[SevenNet-0 (machine-learned potential)] hexagonal MoP, at 2 GPa: mean atomic volume = 14.5 Å^3/atom [measured: MoP (P-6m2) at ambient pressure: volume 14.35 Å³/atom (diffraction)]
[AM05] alpha-Ti, -1.6% biaxial strain in the (0001) plane: mean atomic volume = 16.4 Å^3/atom [measured: unstrained Ti (P63/mmc): volume 17.66 Å³/atom (diffraction)]